First-principles data

Within PBEsol, AuAlSn2 (P-3m1) is found to have a volume of 22.7 Å³/atom.

ordered MoS<sub>1.5</sub>Se<sub>0.5</sub> (P3m1, No. 156) ([11-20] axis strained uniaxially by +3.6%) was studied in PBE+D3(BJ), where its volume equals 18.2 Å³/atom.

NaKCl2 (R-3m) was studied in PBE+D3(BJ), where its volume equals 26.1 Å³/atom.

tantalum titanium carbide (Ta<sub>3</sub>TiC<sub>4</sub>) (Pm-3m, No. 221) was studied in PBEsol, where its volume equals 10.7 Å³/atom.

Within PET-MAD-S 1.6 (machine-learned potential), InBP<sub>2</sub> (P3m1, No. 156) is found to have a volume of 18.1 Å³/atom.

Within LDA, Cd3S2Te (P3m1) is found to have a volume of 26.5 Å³/atom.

MgB<sub>12</sub>C<sub>2</sub> (R-3m, No. 166) was studied in PET-OMAD-S (machine-learned potential), where its volume equals 7.7 Å³/atom.

Within PET-OMAD-S+D3(BJ) (machine-learned potential), In<sub>2</sub>Al<sub>4</sub>AsPSb<sub>4</sub> (P3m1, No. 156) is found to have a volume of 27.2 Å³/atom.

H<sub>2</sub>Sb<sub>2</sub>ZrO<sub>6</sub> (P-3m1, No. 164) was studied in PBE+D3(BJ), where its volume equals 15.2 Å³/atom.

KCu4In6 (P-6m2) was studied in PET-OMAD-S (machine-learned potential), where its volume equals 20.2 Å³/atom.

Within PET-MAD-S 1.6 (machine-learned potential), zinc silicon nitride (ZnSiN<sub>2</sub>) (R3m, No. 160) (-2.4% equibiaxial strain in (0001)) is found to have a volume of 10.1 Å³/atom.

Within PBEsol, Ge2SeTe (Cm) (-2% biaxial strain in the (010) plane) is found to have a volume of 23.2 Å³/atom.

Within PBE, ordered Hf<sub>0.25</sub>Zr<sub>0.5</sub>Ti<sub>0.25</sub>Se<sub>2</sub> (P-42m, No. 111) is found to have a volume of 23.6 Å³/atom.

Within PBEsol, strontium tin manganese oxide (Sr<sub>2</sub>SnMnO<sub>6</sub>) (P-3m1, No. 164) (remark: not the ground state) is found to have a volume of 13.9 Å³/atom.

Within rev-vdW-DF2, AgBiOCl2 (Cmcm) is found to have a volume of 21.0 Å³/atom.

cesium rubidium iodide (Cs<sub>2</sub>RbI<sub>3</sub>) (I4/mmm, No. 139) ([001] axis strained uniaxially by +1.5%) was studied in PBEsol, where its volume equals 54.3 Å³/atom.

Within EAM (force field), intermetallic FePtPdNi (Pmmm, No. 47) (-1.5% equibiaxial strain in (010)) is found to have a volume of 12.7 Å³/atom.

RuNiSi2 (P21) (+2% biaxial strain in the (001) plane) was studied in PBEsol, where its volume equals 12.2 Å³/atom.

ordered Mg<sub>0.5</sub>Zn<sub>0.5</sub>O (Cm, No. 8) (+0.75% equibiaxial strain in (001)) was studied in rigid-ion Morse (force field), where its volume equals 11.9 Å³/atom.

Within PBEsol, platinum palladium silicide (PtPdSi<sub>2</sub>) (P2<sub>1</sub>/m, No. 11) ([100] axis strained uniaxially by -0.5%) is found to have a volume of 14.7 Å³/atom.

AgAlSTe (R3m, No. 160) was studied in PBEsol, where its volume equals 20.2 Å³/atom.

chalcopyrite NaPN2 (I-42d) (-0.8% biaxial strain in the (001) plane) was studied in PET-OMAD-S (machine-learned potential), where its volume equals 10.8 Å³/atom. Experimentally, unstrained NaPN2 (I-42d) has a volume of 10.78 Å³/atom (diffraction).

cesium rubidium lithium iodide (CsRbLi<sub>4</sub>I<sub>6</sub>) (C2/m, No. 12) was studied in PBE, where its volume equals 37.4 Å³/atom.

manganese copper telluride (MnCuTe<sub>2</sub>) (P-3m1, No. 164) was studied in PBE, where its volume equals 22.0 Å³/atom.

ordered Sc<sub>0.25</sub>Ga<sub>0.75</sub>N (Pm-3m, No. 221) (+1% equibiaxial strain in (110)) was studied in GFN1-xTB (tight binding), where its volume equals 9.9 Å³/atom.

Within PBEsol, PbSn<sub>4</sub>SeTe<sub>4</sub> (I4/mmm, No. 139) (-1% equibiaxial strain in (001)) is found to have a volume of 30.0 Å³/atom.

ordered Hf<sub>0.25</sub>Ti<sub>0.75</sub>Si (Pmmm, No. 47) ([010] axis strained uniaxially by +2%) was studied in PET-OMAD-S (machine-learned potential), where its volume equals 15.1 Å³/atom.

Within PET-OMat-S (machine-learned potential), vanadium sulfide (V<sub>3</sub>S<sub>2</sub>) (R32, No. 155) is found to have a volume of 14.4 Å³/atom.

Within PET-MAD-S 1.6 (machine-learned potential), molybdenum zirconium nitride (Mo<sub>2</sub>ZrN<sub>3</sub>) (P-3m1, No. 164) (+1% equibiaxial strain in (0001)) is found to have a volume of 10.8 Å³/atom.

orthorhombic gadolinium scandate (+1% equibiaxial strain in (001)) was studied in PBE, where its volume equals 13.0 Å³/atom. When unstrained GdScO3 (Pnma) is measured, the volume is 12.47 Å³/atom (diffraction).

calcium lithium nickel phosphide (CaLiNiP<sub>2</sub>) (I-4m2, No. 119) was studied in BLYP, where its volume equals 15.8 Å³/atom.

Within MACE-MPA-0 (machine-learned potential), ordered Ge<sub>0.25</sub>Si<sub>0.75</sub>O<sub>2</sub> (Cmmm, No. 65) (+1% equibiaxial strain in (001)) is found to have a volume of 8.6 Å³/atom.